Calculated properties

aragonite CaCO$_{3}$ by r2SCAN+D3(BJ) -> volume 11.1 A^3/atom; vs lab value: volume = 11.35 Å³/atom (diffraction)